According to HSE06, Na2Mg2RuH8 (Pbam) has an electronic permittivity of 3.52, a refractive index of 1.88, a birefringence of 0.156, a reflectance below the gap of 0.093 and an electronic polarisability of 14.8 Å³ per formula unit. At the r²SCAN level, triclinic ZnTaO3F (P-1) shows an electronic permittivity of 3.63, an ionic permittivity of 8.97, a refractive index of 1.91, a birefringence of 0.143, a reflectance below the gap of 0.097 and an electronic polarisability of 8.53 Å³ per formula unit. According to HSE06, BaRuO4 (P21/c) has an electronic permittivity of 3.49, a refractive index of 1.87, a birefringence of 0.103, a reflectance below the gap of 0.092 and an electronic polarisability of 11.2 Å³ per formula unit. At the r2SCAN and r2SCAN+rVV10 level, monoclinic Sr2SiSe2S2 (P2_1/m) shows an electronic permittivity of 4.84, an ionic permittivity of 10.8, a refractive index of 2.20, a birefringence of 0.033, a reflectance below the gap of 0.141 and an electronic polarisability of 24.0 Å³ per formula unit. At the HSE06 level, monoclinic ScTi2O5 (Cc) shows an electronic permittivity of 5.29, a refractive index of 2.30, a birefringence of 0.135, a reflectance below the gap of 0.155 and an electronic polarisability of 12.7 Å³ per formula unit. According to r2SCAN and HSE06, perovskite RbPdF3 has an electronic permittivity of 3.18, an ionic permittivity of 4.04, a refractive index of 1.78, a birefringence of 0.000, a reflectance below the gap of 0.079 and an electronic polarisability of 7.99 Å³ per formula unit. At the r²SCAN level, huntite-type yttrium aluminium borate shows an electronic permittivity of 3.08, an ionic permittivity of 7.11, a refractive index of 1.76, a birefringence of 0.074, a reflectance below the gap of 0.075 and an electronic polarisability of 17.6 Å³ per formula unit. As measured, it has a refractive index of 1.6869 (at 1064 nm, along c) and a size of the birefringence of 0.068 (single crystal, at 1064 nm). According to HSE06, triclinic Cs2Hg3Ge2S8 (P-1) has an electronic permittivity of 4.72, a refractive index of 2.17, a birefringence of 0.183, a reflectance below the gap of 0.137 and an electronic polarisability of 55.1 Å³ per formula unit. At the r2SCAN and r2SCAN+rVV10 level, trigonal W2MoSe2S4 (P3m1) shows an electronic permittivity of 10.9, an ionic permittivity of 0.12, a refractive index of 3.30, a birefringence of 1.457, a reflectance below the gap of 0.286 and an electronic polarisability of 32.1 Å³ per formula unit. According to HSE06, clinopyroxene SrCoGe2O6 has an electronic permittivity of 3.34, a refractive index of 1.83, a birefringence of 0.038, a reflectance below the gap of 0.086 and an electronic polarisability of 13.2 Å³ per formula unit. According to HSE06, rhombohedral PbTiO3 (lead(II) titanate) (R-3c) has an electronic permittivity of 6.83, a refractive index of 2.61, a birefringence of 0.006, a reflectance below the gap of 0.199 and an electronic polarisability of 9.60 Å³ per formula unit. Experimentally, PbTiO3 (P4mm) has an electronic permittivity of 6.25 and a refractive index of 2.668 (ceramic, at 633 nm). According to r²SCAN, cubic Cu2O (red copper oxide) (Fd-3m) has an electronic permittivity of 3.21, an ionic permittivity of 0.11, a refractive index of 1.79, a birefringence of 0.000, a reflectance below the gap of 0.081 and an electronic polarisability of 7.44 Å³ per formula unit. Measurements on Cu2O (Pn-3m) find an electronic permittivity of 6.46. Measurements on Cu2O (amorphous) find a refractive index of 2.963 (at 486 nm, artificial). At the r²SCAN level, cubic zirconium oxide sulfide shows an electronic permittivity of 7.01, an ionic permittivity of 9.94, a refractive index of 2.65, a birefringence of 0.000, a reflectance below the gap of 0.204 and an electronic polarisability of 7.46 Å³ per formula unit. According to HSE06, orthorhombic Sr2MgBiSb (Cmc2_1) has an electronic permittivity of 9.24, a refractive index of 3.04, a birefringence of 0.073, a reflectance below the gap of 0.255 and an electronic polarisability of 30.0 Å³ per formula unit. At the r2SCAN+rVV10 and HSE06 level, trigonal Nb3Cl8 (triniobium octachloride) (P-3m1) shows an electronic permittivity of 5.82, an ionic permittivity of 1.99, a refractive index of 2.41, a birefringence of 0.769, a reflectance below the gap of 0.171 and an electronic polarisability of 35.5 Å³ per formula unit. According to HSE06, Tl2CuAsO4 (P21) has an electronic permittivity of 4.38, a refractive index of 2.09, a birefringence of 0.047, a reflectance below the gap of 0.125 and an electronic polarisability of 17.9 Å³ per formula unit. According to HSE06, BiMg2ZrO6 (R3) has an electronic permittivity of 4.99, a refractive index of 2.23, a birefringence of 0.093, a reflectance below the gap of 0.145 and an electronic polarisability of 16.4 Å³ per formula unit. At the HSE06 level, cubic Cu2ZnO4 (Fd-3m) shows an electronic permittivity of 7.90, a refractive index of 2.81, a birefringence of 0.000, a reflectance below the gap of 0.226 and an electronic polarisability of 11.8 Å³ per formula unit. According to HSE06, monoclinic BaSrTiS4 (P2_1/m) has an electronic permittivity of 4.73, a refractive index of 2.17, a birefringence of 0.046, a reflectance below the gap of 0.137 and an electronic polarisability of 24.7 Å³ per formula unit. At the r2SCAN+U and HSE06 level, orthorhombic CuNiF4 (Cmmm) (remark: has imaginary modes) shows an electronic permittivity of 2.51, a refractive index of 1.58, a birefringence of 0.026, a reflectance below the gap of 0.051, an electronic polarisability of 5.32 Å³ per formula unit and a highest polar longitudinal frequency of 589 cm-1. According to r²SCAN, hexagonal Y2AgCuO4 (P-6m2) has an electronic permittivity of 4.63, an ionic permittivity of 5.49, a refractive index of 2.15, a birefringence of 0.099, a reflectance below the gap of 0.134 and an electronic polarisability of 16.6 Å³ per formula unit. According to r2SCAN+U and HSE06, HfTaMoO6 (P-31c) has an electronic permittivity of 4.94, an ionic permittivity of 16.8, a refractive index of 2.22, a birefringence of 0.149, a reflectance below the gap of 0.144 and an electronic polarisability of 14.7 Å³ per formula unit. According to r²SCAN, KBH4 (P42/nmc) has an electronic permittivity of 2.28, an ionic permittivity of 2.17, a refractive index of 1.51, a birefringence of 0.006, a reflectance below the gap of 0.041 and an electronic polarisability of 5.12 Å³ per formula unit. In experiments on KBH4 (Fm-3m), the refractive index is 1.494. At the HSE06 level, orthorhombic InGaP2S8 (P222) shows an electronic permittivity of 3.90, a refractive index of 1.97, a birefringence of 0.138, a reflectance below the gap of 0.107 and an electronic polarisability of 37.9 Å³ per formula unit. At the HSE06 level, trigonal Cd2TeS (P3m1) shows an electronic permittivity of 6.16, a refractive index of 2.48, a birefringence of 0.016, a reflectance below the gap of 0.181 and an electronic polarisability of 17.9 Å³ per formula unit. At the HSE06 level, monoclinic K2Li3FeO4 (P2_1/c) shows an electronic permittivity of 2.97, a refractive index of 1.72, a birefringence of 0.014, a reflectance below the gap of 0.071 and an electronic polarisability of 11.7 Å³ per formula unit. According to r2SCAN+U and HSE06, hexagonal FeInO3 has an electronic permittivity of 4.74, an ionic permittivity of 9.56, a refractive index of 2.18, a birefringence of 0.008, a reflectance below the gap of 0.137 and an electronic polarisability of 7.83 Å³ per formula unit. At the r²SCAN level, orthorhombic NaLiY2F8 (Cmcm) (remark: has imaginary modes) shows an electronic permittivity of 2.21, a refractive index of 1.49, a birefringence of 0.002, a reflectance below the gap of 0.038, an electronic polarisability of 10.4 Å³ per formula unit and a highest polar longitudinal frequency of 585 cm-1. At the HSE06 level, trigonal AgMoTeO6 (P-31c) shows an electronic permittivity of 5.09, a refractive index of 2.26, a birefringence of 0.492, a reflectance below the gap of 0.149 and an electronic polarisability of 16.7 Å³ per formula unit. According to HSE06, cubic ScAlF6 (Fm-3m) has an electronic permittivity of 1.93, a refractive index of 1.39, a birefringence of 0.000, a reflectance below the gap of 0.027 and an electronic polarisability of 6.28 Å³ per formula unit. According to r²SCAN, monoclinic Sr2Bi2O5 (P2_1/c) has an electronic permittivity of 4.69, an ionic permittivity of 21.6, a refractive index of 2.17, a birefringence of 0.267, a reflectance below the gap of 0.136 and an electronic polarisability of 20.3 Å³ per formula unit. According to HSE06, tetragonal Ba2SeS (I4_1/amd) has an electronic permittivity of 4.49, a refractive index of 2.12, a birefringence of 0.001, a reflectance below the gap of 0.129 and an electronic polarisability of 17.6 Å³ per formula unit.